DFT results

Task: estimate the GGA-PBEsol result for hexagonal CsZnP (space group P$\bar{6}$m2).
Answer: B$_0$ 39 GPa

Task: estimate the r²SCAN result for trigonal Co$_2$AlGe$_2$ (space group P$\bar{3}$m1).
Answer: volume per atom 13 Å³ per atom

Task: estimate the PET-MAD-S 1.6 (machine-learned potential) result for hexagonal Na$_2$Cu$_2$SeTe (space group P$\bar{6}$m2).
Answer: softest optical mode frequency at q = 0 (negative if unstable) 44.34 1/cm

Q: What does MACE-MPA-0 (machine-learned potential) give for tetragonal SrVNiAs$_2$ (space group I$\bar{4}$m2)?
A: The Hill shear modulus is 27.64 GPa, the aggregate Young's modulus Y (VRH) is 71.83 GPa, the elastic modulus C$_{11}$ is 106.6 GPa, the elastic modulus C$_{12}$ is 40.10 GPa, the elastic modulus C$_{13}$ is 43.79 GPa and the elastic modulus C$_{33}$ is 75.46 GPa.

Measurements on MnGeAl (P4/nmm) find a band gap of 0 eV (metallic, no gap).
Task: estimate the HSE12 result for C38-type MnGeAl.
Answer: calculated band gap E$_g$ 0.0 eV

Task: estimate the PET-OMat-S (machine-learned potential) result for Ta4AuC2P (space group P-6m2).
Answer: elastic modulus C$_{44}$ 112.1 GPa, Voigt-Reuss-Hill Poisson ratio ν$_{VRH}$ 0.292, polycrystalline longitudinal sound velocity 4.964 km s⁻¹, isotropic aggregate V$_S$ 2.688 km s⁻¹ and Debye temperature (elastic) 367.9 K

Q: What does LDA give for trigonal CdHg$_2$ZnS$_4$ (space group P3m1) (constrained to the MgHg$_2$ZnS$_4$ lattice) (remark: doubtful: the gap is so narrow that the bands may be crossed or inverted)?
A: The calculated band gap E$_g$ is 0.1 eV.

Task: estimate the MS-PBEl result for cubic TaNiGa (space group F$\bar{4}$3m) (remark: doubtful: the gap is so narrow that the bands may be inverted).
Answer: m$_h$* (harmonic average over directions) 0.176 m_0

Q: What does HSE give for orthorhombic CoAu$_2$CuSn$_2$ (space group Immm) (+1.5% strain applied along the [100] axis) (remark: not the ground state)?
A: The average DOS within approximately ±0.2 eV of the Fermi level is 0.314 states/eV per atom, the spin polarization around the Fermi energy is -15.69 % and the highest spin moment of any atom is 2.046 μ_B.

Task: estimate the r2SCAN+SOC result for trigonal La$_3$Te$_2$S (space group P$\bar{3}$m1) (at 6 GPa).
Answer: volume per atom 29 Å³ per atom

Task: estimate the GGA-PBEsol result for trigonal CaAg$_2$Te$_2$ (space group P$\bar{3}$m1) (remark: without LO-TO splitting).
Answer: highest optical phonon frequency at Γ 174 1/cm

Task: estimate the GGA-PBEsol result for Ni5Al3 (space group Cmmm) (+2% biaxial strain in the (100) plane, other dimensions held) (remark: without LO-TO splitting).
Answer: highest optical phonon frequency at Γ 381 1/cm

Task: estimate the PET-MAD-S 1.6+D3(BJ) (machine-learned potential) result for Bi2STeBr2 (space group P3m1).
Answer: B$_0$ 22 GPa

Experimentally, CaGa2S4 (orthorhombic, Fddd) has a band gap of 4.2 eV.
Q: What does LMBJ give for orthorhombic CaGa$_2$S$_4$ (space group Cccm)?
A: The calculated minimum vertical band gap is 3.969 eV.

In the lab, CuZr2Sb3 (P-4m2) shows a volume of 22.51 Å³/atom (diffraction).
Q: What does GGA-PBEsol give for tetragonal CuZr$_2$Sb$_3$ (space group P$\bar{4}$m2)?
A: The volume per atom is 21 Å³ per atom.

Task: estimate the GGA-PBEsol result for triclinic MgIn$_2$SeS$_3$ (space group P1) (+2.4% strain applied along the [100] axis).
Answer: strain energy E$_s$ 0.957 meV per atom and tension-positive uniaxial stress 0.517 GPa